Compound & Space group & experiment & Method & Result \\
\hline
Heusler ScPd2Sn & Fm-3m & Debye temperature = 277 K (cubic L21 Heusler, ceramic, calorimetric, relaxation calorimetry) & r2SCAN meta-GGA & largest phonon frequency in the Brillouin zone 230 1/cm; average phonon frequency ⟨ω⟩ 123 1/cm; Debye temperature from the mean lattice vibrational frequency 236 K; width of the widest forbidden frequency range between phonon bands 45 1/cm; zero-point vibrational energy (ZPVE) 22.9 meV atom⁻¹; specific heat capacity at constant volume c$_V$ (T = 298 K) 0.256 kJ/(kg K) \\
BaBiClO$_2$ & No. 63 & - & r2SCAN meta-GGA & largest phonon frequency in the Brillouin zone 583 1/cm; highest LO phonon frequency at Γ 583 1/cm; average phonon frequency ⟨ω⟩ 217 1/cm; Debye temperature from the mean lattice vibrational frequency 417 K; width of the widest forbidden frequency range between phonon bands 0 1/cm; zero-point vibrational energy (ZPVE) 40.4 meV atom⁻¹ \\
demicheleite-(Cl) (BiClS) & - & - & r2SCAN+rVV10 & largest phonon frequency in the Brillouin zone 310 1/cm; highest LO phonon frequency at Γ 310 1/cm; average phonon frequency ⟨ω⟩ 153 1/cm; Debye temperature from the mean lattice vibrational frequency 293 K; width of the widest forbidden frequency range between phonon bands 21 1/cm; zero-point vibrational energy (ZPVE) 28.4 meV atom⁻¹ \\
BaO$_4$SiSr & No. 19 & - & r2SCAN meta-GGA & largest phonon frequency in the Brillouin zone 1005 1/cm; highest LO phonon frequency at Γ 1005 1/cm; average phonon frequency ⟨ω⟩ 363 1/cm; Debye temperature from the mean lattice vibrational frequency 696 K; width of the widest forbidden frequency range between phonon bands 291 1/cm; zero-point vibrational energy (ZPVE) 67.5 meV atom⁻¹ \\